First-principles data

Q: What does DFT (LDA) give for 2H-CuAlO2 (space group P63/mmc, no. 194) (under 8 GPa)?
A: The volume is 9 Å3/atom.
As measured, CuAlO2 (P63/mmc) at ambient pressure has a volume of 9.99 Å³/atom (diffraction).

Task: estimate the PET-OMAD-S (machine-learned potential) result for HfP (space group Fm-3m, no. 225).
Answer: volume 17 Å3/atom

Q: What does RPBE+SOC give for a two-dimensional (2D) nanosheet of WMoSSe3 (remark: doubtful)?
A: The EA is 3.5 eV.

Q: What does RPBE give for IrTe2 (space group P-3m1, no. 164)?
A: The volume is 27 Å3/atom.
Experimentally, IrTe2 (C2) has a volume of 23.77 Å³/atom (100 K, diffraction).

Task: estimate the DFT-r2SCAN result for NiAs-type NiBi (space group P63/mmc, no. 194) (uniaxial strain ε = -2% along [0001]).
Answer: computed energy band gap 0.0 eV
Measurements on unstrained NiBi (B8_1, P63/mmc) find a band gap of 0 eV (a metal, no gap).

Task: estimate the DFT-PBEsol result for PbCd2Te3 (space group P3m1, no. 156).
Answer: volume 38 Å3/atom

Task: estimate the PBE+D3(BJ) result for Cu2CdSnO4 (space group C2/m) (-2% biaxial strain in the (001) plane).
Answer: volume 14 Å3/atom

Q: What does AM05 give for rock-salt CaS (space group Fm-3m) (+2.4% biaxial strain in the (111) plane)?
A: The strain-induced change in total energy is 8.596 meV/atom and the mean in-plane stress (negative in compression) is 2.552 GPa.

Task: estimate the RPBE result for Cu (space group I4/mmm, no. 139) (remark: doubtful: it includes the strain energy of another functional's geometry).
Answer: structural energy difference ΔE relative to the bcc phase -1.12 meV/atom

Q: What does GW (G0W0@PBE) give for AsAlO3 (space group R3m, no. 160) (under 4.5 GPa)?
A: The computed energy band gap is 5.4 eV.

Task: estimate the DFT (LDA) result for 312 MAX phase Ti3C2Ge.
Answer: computed energy band gap 0.0 eV
When it is measured, the band gap is 0 eV (MAX phase, a metal, no gap).

Q: What does DFT-PBEsol give for Co2Si (space group P63/mmc, no. 194)?
A: The volume is 10 Å3/atom.
In the lab, Co2Si (Pnma) shows a volume of 10.89 Å³/atom (diffraction).

Task: estimate the vdW-DF2 result for Zn3Sb2O8 (space group C2/c, no. 15) (remark: doubtful).
Answer: directionally averaged hole effective mass (harmonic mean) 2.969 m0

Q: What does GFN1-xTB (tight binding) give for Ga4P2AsSb (space group R3m, no. 160) (cell parameters taken from In4P2AsSb)?
A: The polycrystalline shear modulus in the Voigt-Reuss-Hill approximation is 20.80 GPa, the VRH Young's modulus is 49.74 GPa, the stiffness matrix element C11 is 53.56 GPa, the stiffness matrix element C12 is 18.94 GPa, the stiffness matrix element C13 is 8.38 GPa and the stiffness matrix element C33 is 66.50 GPa.

Q: What does PBE+SOC give for a two-dimensional (2D) nanosheet of SnSSe?
A: The computed minimum vertical band gap is 1.356 eV.

Task: estimate the DFT-r2SCAN result for In2GaAlN4 (space group Pm).
Answer: computed energy band gap 1.0 eV